Calculated properties

inyoite (CaB₃O₃(OH)₅·4H₂O) by revTPSS => lattice constant a 8.346 Å, length of lattice vector b 12.267 Å, c-axis lattice parameter 10.700 Å, lattice angle β 113.43 degrees
W₂YbKO₈ (C2/c) by r2SCAN+D3 => lattice constant a 10.575 Å, length of lattice vector b 10.230 Å, c-axis lattice parameter 7.464 Å, lattice angle β 130.68 degrees
AgGdGe (P6̄2m) by r2SCAN meta-GGA => lattice constant a 7.190 Å, c-axis lattice parameter 4.241 Å [expt.: a = 7.154, c = 4.237 Å (single crystal, single-crystal X-ray diffraction)]
half-Heusler CoHfSb by MS2 => lattice constant a 5.991 Å [expt.: a = 6.038 Å]
CsGeI₃ (R3m) by B3LYP (remark: it relaxed far from the starting structure) => lattice constant a 8.666 Å, c-axis lattice parameter 11.752 Å [expt.: a = 8.358, c = 10.61 Å (293 K, diffraction)]
InCsTe₂ (C2/c) by r2SCANh => lattice constant a 12.537 Å, length of lattice vector b 12.537 Å, c-axis lattice parameter 18.273 Å, lattice angle β 99.86 degrees
copper metaborate CuB₂O₄ by DFT (PBE) => lattice constant a 11.595 Å, c-axis lattice parameter 5.688 Å [expt.: a = 11.506, c = 5.644 Å (tetragonal)]
δ-MoN (P6₃mc) by revPBE => lattice constant a 5.767 Å, c-axis lattice parameter 5.679 Å [expt.: a = 5.725, c = 5.608 Å (hexagonal, superstructure cell with doubled axes)]
Cs2CuCl4 (Pnma) by MS2 => lattice constant a 9.861 Å, length of lattice vector b 7.673 Å, c-axis lattice parameter 12.406 Å [expt.: a = 9.77, b = 7.61, c = 12.41 Å (orthorhombic, single crystal, Pnma setting, x-ray diffraction, on the paper's own axes)]
delafossite GaCuO₂ (R3̄m) by vdW-DF-cx => lattice constant a 2.978 Å, c-axis lattice parameter 17.216 Å [expt.: a = 2.98, c = 17.1 Å (delafossite)]
YLiF₄ (I4₁/a) by HSEsol => lattice constant a 5.129 Å, c-axis lattice parameter 10.628 Å [expt.: a = 5.164, c = 10.741 Å (diffraction)]
ZnLa₂BaO₅ (I4/mcm) by BLYP => lattice constant a 7.040 Å, c-axis lattice parameter 11.855 Å [expt.: a = 6.909, c = 11.591 Å (diffraction)]
B20 RuGe (P213) by DFT (PBEsol) => lattice constant a 4.832 Å [expt.: a = 4.846 Å (FeSi type, x-ray diffraction)]
MnSn2 (I4/mcm) by vdW-DF3-opt2 => lattice constant a 6.580 Å, c-axis lattice parameter 5.381 Å [expt.: a = 6.66 Å (tI12)]
Pb₃O₄ (P4₂/mbc) by BEEF-vdW => lattice constant a 9.122 Å, c-axis lattice parameter 6.819 Å [expt.: a = 8.815, c = 6.565 Å (minium)]
InBa₂SbSe₅ (Cmc2₁) by vdW-DF2 => lattice constant a 4.466 Å, length of lattice vector b 19.860 Å, c-axis lattice parameter 13.646 Å [expt.: a = 4.305, b = 18.968, c = 13.034 Å (153 K, X-ray diffraction, on the paper's own axes)]
MgO by DFT-LDA => lattice constant a 4.160 Å [expt.: a = 4.212 Å (rocksalt, quoted experiment)]
CuP₂ (P2₁/c) by r2SCAN meta-GGA => lattice constant a 5.772 Å, length of lattice vector b 4.796 Å, c-axis lattice parameter 7.513 Å, lattice angle β 112.51 degrees [expt.: a = 5.8, b = 4.806, c = 7.526 Å (X-ray diffraction, on the paper's own axes)]
Mg₂EuSb₂ (P3̄m1) by PBE0 => lattice constant a 4.707 Å, c-axis lattice parameter 7.779 Å [expt.: a = 4.686, c = 7.723 Å (trigonal CaAl2Si2-type, 300 K, powder XRD)]
skutterudite IrSb₃ by OFR2 => lattice constant a 9.275 Å [expt.: a = 9.251 Å (skutterudite)]
MoF₅ (C2/m) by OFR2 => lattice constant a 9.484 Å, length of lattice vector b 14.190 Å, c-axis lattice parameter 5.057 Å, lattice angle β 97.07 degrees [expt.: a = 9.65, b = 14.245, c = 5.31 Å (293 K, powder XRD, on the paper's own axes)]
NiYGe₃ (Cmmm) by B3LYP => lattice constant a 4.125 Å, length of lattice vector b 21.723 Å, c-axis lattice parameter 4.155 Å [expt.: a = 4.06, b = 21.529, c = 4.063 Å (SmNiGe3-type orthorhombic, powder XRD, on the paper's own axes)]
Ga₃Co (P4₂/mnm) by AM05 => lattice constant a 6.166 Å, c-axis lattice parameter 6.348 Å [expt.: a = 6.26, c = 6.48 Å (Ga3Co type, tP16)]
OsAl2 (I4/mmm) by optB88-vdW => lattice constant a 3.188 Å, c-axis lattice parameter 8.312 Å [expt.: a = 3.162, c = 8.302 Å (MoSi2 type)]
rutile-type RuO₂ by rVV10 => lattice constant a 4.544 Å, c-axis lattice parameter 3.157 Å [expt.: a = 4.51, c = 3.11 Å (tetragonal)]
Si₂ON₂ (Cmc2₁) by PBE+D3 => lattice constant a 8.909 Å, length of lattice vector b 5.494 Å, c-axis lattice parameter 4.861 Å [expt.: a = 8.891, b = 5.478, c = 4.83 Å (diffraction, on the paper's own axes)]
wulfenite (MoPbO₄) (I4₁/a) by r2SCAN+rVV10 => lattice constant a 5.428 Å, c-axis lattice parameter 11.965 Å [expt.: a = 5.43, c = 12.1 Å (tetragonal, single crystal)]
β-TiBa₂O₄ by r2SCAN+D3 => lattice constant a 6.114 Å, length of lattice vector b 7.654 Å, c-axis lattice parameter 11.822 Å, lattice angle β 117.47 degrees
sodalite-type WAl₆Ca₄O₁₆ (I4̄3m) by vdW-DF-cx => lattice constant a 9.384 Å [expt.: a = 9.29 Å (diffraction)]
Mn₃B₄ (Immm) by revPBE+D3 => lattice constant a 2.924 Å, length of lattice vector b 2.937 Å, c-axis lattice parameter 12.540 Å [expt.: a = 2.96, b = 3.032, c = 12.86 Å (diffraction, on the paper's own axes)]
Cr2O3 (R-3c) by HSE06 hybrid DFT => lattice constant a 4.949 Å, c-axis lattice parameter 13.589 Å [expt.: a = 4.961, c = 13.599 Å]
CrBr₃ (R3̄) by B3LYP (remark: it relaxed far from the starting structure) => lattice constant a 6.533 Å, c-axis lattice parameter 30.946 Å [expt.: a = 6.308, c = 18.35 Å (hexagonal axes)]